Simulation summary

GGA-PBE predicts that Hf10FeSb5 (space group I422) has a mean atomic volume of 21.0 Å³/atom.
GGA-PBEsol predicts that LiSbTe2 (space group R-3m, rhombohedral) has a mean atomic volume of 27.3 Å³/atom.
GGA-PBE gives C14 Co3Mo2Si a mean atomic volume of 12.1 Å³/atom.
r²SCAN gives hcp Sc (space group P63/mmc) a mean atomic volume of 24.9 Å³/atom. Measurements on it find a volume of 25.00 Å³/atom (diffraction).
PET-OMat-S (machine-learned potential) predicts that LaIn2Bi2As (space group P-6m2) (at 1 GPa) has a mean atomic volume of 38.5 Å³/atom.
GGA-PBEsol gives Nb4AsP3 (space group Pmm2, orthorhombic) (+2% biaxial strain parallel to (001)) a mean atomic volume of 16.3 Å³/atom.
revPBE+D3(BJ) gives Ge2SiC (space group P-4m2, tetragonal) (+2% biaxial strain parallel to (001)) a mean atomic volume of 16.6 Å³/atom.
LDA gives B2 CoAl (space group Pm-3m) a mean atomic volume of 11.0 Å³/atom.
PBE+U gives TlMnYO4 (space group P4/nmm, tetragonal) a mean atomic volume of 14.4 Å³/atom.
GGA-PBEsol gives ScIn2GaO6 (space group R3) (-1.5% biaxial strain in the (0001) plane) a mean atomic volume of 11.6 Å³/atom.
LDA gives Ag3Sb3Bi2 (space group Pm, monoclinic) (under 1.5 GPa pressure) a mean atomic volume of 23.5 Å³/atom.
PET-OMat-S (machine-learned potential) gives ZrMoN2 (space group P-3m1) (-1.5% biaxial strain in the (11-20) plane) a mean atomic volume of 11.0 Å³/atom.
GGA-PBEsol gives TiZrHf2O8 (space group Cm, monoclinic) (-3% biaxial strain parallel to (010)) a mean atomic volume of 12.8 Å³/atom.
MACE-MPA-0 (machine-learned potential) predicts that Ti2ZrHfO8 (space group I-4m2, tetragonal) has a mean atomic volume of 12.5 Å³/atom.
PET-MAD-S 1.6 (machine-learned potential) gives SnGe2Se3 (space group P-3m1, trigonal) (+2% biaxial strain parallel to (0001)) a mean atomic volume of 24.5 Å³/atom.
PET-OMAD-S (machine-learned potential) gives Zn2RhLi (space group Fm-3m, cubic) a mean atomic volume of 13.0 Å³/atom.
GGA-PBE predicts that Ag3Cu3Sn2 (space group Pmm2) has a mean atomic volume of 17.1 Å³/atom.
MACE-MPA-0+D3(BJ) (machine-learned potential) predicts that AlGa2InO6 (space group R3, rhombohedral) (R3 chemical order, 100% hetero-pairs) has a mean atomic volume of 10.2 Å³/atom.
GGA-PBEsol predicts that InNiCoZr2 (space group Cmmm, orthorhombic) (-1.5% biaxial strain parallel to (001)) has a mean atomic volume of 16.4 Å³/atom.
GGA-PBE gives Co4Nb3Ti (space group P4/mmm, tetragonal) (+1% biaxial strain parallel to (001)) a mean atomic volume of 14.4 Å³/atom.
r²SCAN gives Al3Cu3Ag2 (space group C2/m, monoclinic) a mean atomic volume of 14.2 Å³/atom.
GGA-PBE predicts that Ge4SnC3 (space group P3m1) has a mean atomic volume of 16.2 Å³/atom.
GGA-PBEsol predicts that aluminum tantalate (space group P-4m2, tetragonal) (under 4.5 GPa pressure) has a mean atomic volume of 9.6 Å³/atom. In experiments on AlTaO4 (C2/m) at ambient pressure, the volume is 11.73 Å³/atom (diffraction).
GGA-PBE predicts that NbTiC2 (space group P4/mmm, tetragonal) (under 3 GPa pressure) has a mean atomic volume of 10.6 Å³/atom.
PET-OMat-S+D3(BJ) (machine-learned potential) gives 4H-tin disulfide a mean atomic volume of 22.7 Å³/atom.
r²SCAN gives Ta6BSi2 (space group P-62m, hexagonal) a mean atomic volume of 15.3 Å³/atom.
SevenNet-l3i5 (machine-learned potential) predicts that Hf2LaKO6 (space group Amm2, orthorhombic) has a mean atomic volume of 14.1 Å³/atom.
PET-OMat-S (machine-learned potential) predicts that PdFeB2 (space group Amm2, orthorhombic) has a mean atomic volume of 9.3 Å³/atom.
r²SCAN predicts that cubic perovskite lead titanate (relaxed from Pm-3m) has a mean atomic volume of 12.2 Å³/atom. Measurements on PbTiO3 (P4mm) find a volume of 12.68 Å³/atom (298 K, diffraction).
AM05 predicts that InScN2 (space group R-3m, rhombohedral) has a mean atomic volume of 12.0 Å³/atom.
MACE-MPA-0 (machine-learned potential) predicts that ZnBi2SnO6 (space group R3) (+1% uniaxial strain along [11-20]) has a mean atomic volume of 14.1 Å³/atom.
LDA gives CuSbBr2I2 (space group P2/m, monoclinic) (under 1.5 GPa pressure) a mean atomic volume of 27.1 Å³/atom.